Calculated properties

CsVO<sub>3</sub> (Pbcm, No. 57); SCAN; mean atomic volume 19.1 A^3/atom [experimental value: volume = 19.11 Å³/atom (diffraction)]
bowieite (Rh<sub>2</sub>S<sub>3</sub>); r²SCAN+D4; mean atomic volume 15.6 A^3/atom [experimental value: volume = 15.54 Å³/atom (diffraction)]
tetragonal U<sub>3</sub>Si; rVV10; mean atomic volume 20.3 A^3/atom [experimental value: volume = 19.77 Å³/atom (diffraction)]
hexagonal La<sub>2</sub>O<sub>2</sub>S; RPBE; formation energy per atom -3.03 eV/atom [experimental value: formation enthalpy = -1724 kJ/mol (powder, average of compiled experimental values)]
3R-CuInO<sub>2</sub>; optB86b-vdW; mean atomic volume 13.9 A^3/atom [experimental value: volume = 13.60 Å³/atom (diffraction)]
sillenite-type Bi<sub>12</sub>TiO<sub>20</sub>, geometry optimized with r2SCAN; DD-RSH-CAM with spin-orbit coupling; theoretical E<sub>gap</sub> 3.86 eV [experimental value: band gap = 3.1 eV (sillenite, single crystal)]
szomolnokite (FeSO4·H2O) (C2/c); rVV10; polycrystalline shear modulus G 25.2 GPa; isotropic Young's modulus 65.4 GPa; Poisson's ratio (polycrystalline average) 0.300; C11 131 GPa; C12 60.6 GPa; C13 36.0 GPa
chalcopyrite-type ZnGeP<sub>2</sub>; DFT-HSE06 (remark: the highest polar mode's); TO phonon wavenumber at the Brillouin zone centre 402 cm-1
C40 CrSi2 (P6222); r²SCAN-L; cell parameter a 4.380 Å; cell length c 6.329 Å [experimental value: a = 4.431, c = 6.371 Å (hexagonal)]
chalcopyrite AgAlTe<sub>2</sub>; r²SCANh; cell parameter a 6.381 Å; cell length c 12.038 Å [experimental value: a = 6.309, c = 11.85 Å (chalcopyrite, 298 K)]
InN; HSEsol; Θ<sub>D</sub> 400 K [experimental value: Debye temperature = 660 K (calorimetric, fit over narrow temperature range, heat capacity Debye fit)]
Cs2AgInCl6 double perovskite (Fm-3m, #225), lattice parameters and atomic positions from r2SCAN+rVV10; r²SCAN0; theoretical smallest direct gap 3.48 eV
Li<sub>4</sub>GeS<sub>4</sub> (Pnma, No. 62); DFT-PBEsol; theoretical E<sub>gap</sub> 2.37 eV [experimental value: band gap = 4.13 eV (orthorhombic)]
rhombohedral Sb; r²SCAN0; cell parameter a 4.290 Å; cell length c 11.874 Å [experimental value: a = 4.309, c = 11.273 Å (298 K)]
geikielite (MgTiO3) (R-3); revPBE; bulk elastic modulus 150 GPa [experimental value: bulk modulus = 161 GPa (single crystal, high-pressure single-crystal X-ray diffraction)]
zincblende MnS; BEEF-vdW (remark: in its own antiferromagnetic order); net magnetization 0.00 μB/atom